Computed values

Crystal	Symmetry	Case	lab value	Functional	Result
rhombohedral ordered In₀.₅Al₀.₅P₀.₅As₀.₅	R3m, #160	-	-	DFT-PBEsol	formation energy -0.34 eV per atom
monoclinic Ti₃Ni₃Al₂	Pm, #6	+2% (001) biaxial strain	-	MEAM (force field)	volume 14.2 Å³ per atom
InI₃	-	nanosheet	-	DFT-PBEsol	ionization potential 6.31 eV
monoclinic IrTe₂	C2/m, #12	-1% (001) biaxial strain	unstrained IrTe2 (C2): volume 23.77 Å³/atom (100 K, diffraction)	DFT-r2SCAN	volume 24.0 Å³ per atom
rhombohedral Ti₄MoC₅	R3̄m, #166	+0.5% [0001] uniaxial strain	-	DFT-PBE	volume 10.2 Å³ per atom
monoclinic Ba₃Al₂TiO₈	Cm, #8	-0.5% (001) biaxial strain	-	DFT-PBEsol	lattice constant a 14.20 Å; lattice constant b 3.806 Å; lattice constant c 7.903 Å; density 5.226 g/cm³; mean distance to the nearest neighbour 1.976 Å; shortest distance from O to its first shell of neighbours 1.761 Å
InGaAlP3	P3m1	-	-	DFT-r2SCAN	mean electron effective mass 0.15 electron masses
tetragonal Li₂BaTa₂O₇	I4/mmm, #139	-0.75% [110] uniaxial strain	-	DFT-PBEsol	mean electron effective mass 0.41 electron masses
orthorhombic BaSrZrPbO₆	Pmm2, #25	-	-	SevenNet-0 (machine-learned potential)	formation energy -2.47 eV per atom
cubic Ba₂ZnMoO₆	Fm3̄m, #225	-	-	GW (G₀W₀@PBEsol)	calculated band gap 3.66 eV
orthorhombic Ni₂CuSn	Amm2, #38	-	Ni2CuSn (Fm-3m): volume 13.05 Å³/atom (diffraction)	DFT-r2SCAN	volume 12.9 Å³ per atom
monoclinic MnFe₂Co	C2/m, #12	-	-	DFT-PBE	density of states within about 0.2 eV of the Fermi level 1.024 states/eV per atom; spin polarisation near the Fermi level 35.34 %; largest spin moment on one atom 2.446 μB
hexagonal Ti₃CrMo₂N₆	P6̄, #174	-	-	DFT-PBE	density of states within about 0.4 eV of the Fermi level 0.299 states/eV per atom; spin polarisation near the Fermi level 22.59 %; largest spin moment on one atom 0.477 μB
tetragonal LaPbAlTiO₆	P4₂/mmc, #131	-2% (001) biaxial strain	-	DFT-r2SCAN	strain normal to the (001) plane 1.756 %
cubic Mo₆AgPt	Pm3̄, #200	-	-	DFT-PBEsol	density of states within about 0.2 eV of the Fermi level 0.797 states/eV per atom
trigonal HfMoCN	P3m1, #156	-	-	DFT-PBE	volume 11.2 Å³ per atom